compound; symmetry; system; method; remark; result; experimental value
ordered Sc0.5In0.5N; R-3m; -; r2SCAN meta-GGA; -; "lowest zone-center optical phonon frequency (negative if imaginary) 137.5 cm⁻¹; direction-averaged optical dielectric constant 8.129; mean long-wavelength refractive index 2.851; optical anisotropy Δn (n_e − n_o) -0.072"; -
Co3Au3Sn2; Amm2; -1% uniaxial strain along [100]; GGA-PBEsol; -; magnetic moment per atom 0.5 Bohr magnetons per atom; -
MnFe3; P2/m; -; WC; -; "electronic density of states near the Fermi level (within about 0.2 eV) 1.009 states/eV per atom; average Fermi velocity 2.530 10⁵ m/s; spin polarization near E_F 48.90 %; highest spin magnetic moment among all atomic sites 2.255 Bohr magnetons"; -
tungstic oxide; Cmcm; -; HSE06@PBE; -; calculated min. direct gap 3.201 eV; WO3 (P21/c): smallest direct gap 3.5 eV (direct optical gap, photoelectrochemical)
ordered Zr0.25Ti0.75WSi2; Pm; -; r2SCAN meta-GGA; -; calculated band gap 0.0 eV; -
sinoite (disilicon dinitride oxide); -; -; GGA-PBEsol; -; hole effective mass (harmonic mean over directions) 2.376 m_0; -
Ba4Zr3PbO12; Im-3m; -; MACE-MPA-0 (machine-learned potential); -; volume per atom 16 A^3/atom; -
KCuVN2; P-4m2; -; GGA-PBE; -; "electronic density of states near the Fermi level (within about 0.2 eV) 0.367 states/eV per atom; spin polarization near E_F 51.49 %; highest spin magnetic moment among all atomic sites 0.842 Bohr magnetons"; -
marcasite-type FeSe2; Pnnm; -; B3LYP; -; calculated min. direct gap 2.478 eV; -
orthorhombic Ca2Si; Pnma; -1% uniaxial strain along [010]; HSE06@PBE; -; calculated band gap 0.8 eV; unstrained Ca2Si (Pnma): band gap 0.9 eV (298 K, from conductivity slope or optical absorption edge, not stated which)
cubic SrSnO3; Pm-3m; at 8 GPa; rigid-ion Morse (force field); -; volume per atom 13 A^3/atom; SrSnO3 (Pnma) at ambient pressure: volume 13.07 Å³/atom (diffraction)
ordered Ta0.25Nb0.75P; C2; -; DFT-LDA; -; volume per atom 15 A^3/atom; -
InSn3; Fm-3m; +1.6% uniaxial strain along [111]; MACE-MPA-0 (machine-learned potential); -; "strain-induced change in total energy 0.706 meV/atom; σ (uniaxial, tension positive) 0.498 GPa"; -
rock-salt HfN; Fm-3m; -; GGA-PBEsol; without LO-TO splitting; top zone-centre optical mode 510 cm⁻¹; -
TaWAl; P-6m2; -; EAM (force field); without LO-TO splitting; top zone-centre optical mode 255 cm⁻¹; -
Ga4Te3Se; P-3m1; P-3m1 order with 0% unlike pairs; PBE+D4; doubtful: it includes the strain energy of another functional's geometry; formation energy -0.3 eV/atom; -
ordered Hf0.5Zr0.5C; R-3m; -; DFT-LDA; -; electronic density of states near the Fermi level (within about 0.2 eV) 0.148 states/eV per atom; -
Hf2Ti2NbN5; Cm; -1% uniaxial strain along [001]; MACE-MPA-0 (machine-learned potential); -; volume per atom 11 A^3/atom; -
ordered In0.75Ga0.25P0.25Sb0.75; Pmm2; -; DFT-LDA; doubtful: it includes the strain energy of another functional's geometry; formation energy -0.1 eV/atom; -
zinc germanium dinitride; P3m1; -; GGA-PBEsol; -; "density ρ 5.981 g/cm^3; average nearest-neighbour interatomic distance 1.874 Å; lattice constant a 3.172 Å; unit cell dimension c 5.289 Å; mean Ge-site bond distance (CN = 4) 1.924 Å"; -
PtTe; R-3m; -2% biaxial strain in the (0001) plane; PBE+D3(BJ); -; strain component in the direction normal to (0001) 2.696 %; -
Mo3ReS8; P-6m2; -2.4% biaxial strain in the (0001) plane; rev-vdW-DF2; -; electronic density of states near the Fermi level (within about 0.4 eV) 0.235 states/eV per atom; -
zinc telluride; P6222; -; GGA-PBEsol; without LO-TO splitting; top zone-centre optical mode 202 cm⁻¹; ZnTe (zinc blende, F-43m): highest zone-centre phonon 177 cm⁻¹ (single crystal, 300 K, off-resonance Raman)
HfMoCN; R3m; -; SCAN; -; "electronic density of states near the Fermi level (within about 0.2 eV) 0.375 states/eV per atom; average Fermi velocity 5.278 10⁵ m/s"; -
SnSi4CGe4; R3m; -; PET-OMAD-S (machine-learned potential); -; bulk modulus K 78 GPa; -
ordered GaTe0.25Se0.25S0.5; P3m1; -2% biaxial strain in the (0001) plane; PBE+D3(BJ); without LO-TO splitting; top zone-centre optical mode 342 cm⁻¹; -
rock-salt tin monotelluride; -; -; PBEsol+SOC; -; calculated min. direct gap 0.228 eV; band gap 0.18 eV (rock salt)
Nb4AsP3; Cc; Cc order with 50% unlike pairs; GGA-PBE; -; "density ρ 6.817 g/cm^3; average nearest-neighbour interatomic distance 2.550 Å; lattice constant a 9.558 Å; unit cell dimension b 9.558 Å; unit cell dimension c 6.231 Å; interaxial angle β in the conventional cell 112.6 degrees"; -
ordered Al0.5Ga0.5PO4; C2; -; MACE-MPA-0+D3(BJ) (machine-learned potential); -; volume per atom 14 A^3/atom; -
Na2SrSnO4; P-6m2; -1.6% uniaxial strain along [0001]; GLLB-SC; -; hole effective mass (harmonic mean over directions) 3.014 m_0; -
Bi2ZrWO8; C2; -; GGA-PBE; doubtful; average electron effective mass 0.84 m_0; -
In4Ga3AlN8; Pm; -; GFN1-xTB (tight binding); without LO-TO splitting; top zone-centre optical mode 510 cm⁻¹; -